Sr2(PF6)2ClF in C2, No. 5 by r²SCAN => average volume per atom 14.5 A^3/atom
SrMgSbH in P3m1, No. 156 by r²SCAN => average volume per atom 23.6 A^3/atom
PbNiO3 in R3c by r2SCAN+U => average volume per atom 11.8 A^3/atom
Th3HgC in Pm-3m, No. 221 by r²SCAN => average volume per atom 26.1 A^3/atom
AcC6 in P6/mmm, No. 191 by GGA-PBEsol => average volume per atom 11.7 A^3/atom
RbInS2 in I4/mcm, No. 140 by r2SCAN+rVV10 => average volume per atom 26.8 A^3/atom; vs experimental value: RbInS2 (C2/c): volume 29.33 Å³/atom (diffraction)
LiNbOCl4 in C2, No. 5 by r2SCAN+D4 => average volume per atom 21.5 A^3/atom
Li2Pt3Cd7 in P-3m1, No. 164 by r²SCAN => average volume per atom 17.6 A^3/atom